DFT results

Crystal	Space group	Case	Theory	Remark	Highest zone-center phonon frequency [cm⁻¹]	measured
half-Heusler PdScSb	F-43m	-	MACE-MPA-0 (machine-learned potential)	without LO-TO splitting	200	-
rhombohedral ordered Ga$_{0.8}$Al$_{0.2}$As	R3m	-	GFN1-xTB (tight binding)	without LO-TO splitting	332	-
GaSb-I	-	-	PBEsol	without LO-TO splitting	220	highest zone-centre phonon = 226 cm⁻¹ (by Raman scattering, on a bulk sample)
rock-salt CaTe	-	uniaxial strain ε = +1% along [001]	r²SCAN	without LO-TO splitting	162	-
SbNbO4	Cmmm	at 4 GPa	PBEsol	without LO-TO splitting	682	-
wurtzite InSb	P63mc	-	revPBE	without LO-TO splitting	161	InSb (F-43m): highest zone-centre phonon = 179.5 cm⁻¹ (300 K, THz-TDS and far-FTIR reflectivity)
MgZnO2	R-3m	-	PBE	without LO-TO splitting	522	-
trigonal ordered Ga$_{0.5}$Al$_{0.5}$As	P3m1	-1% equibiaxial strain in (0001)	GFN1-xTB (tight binding)	without LO-TO splitting	333	-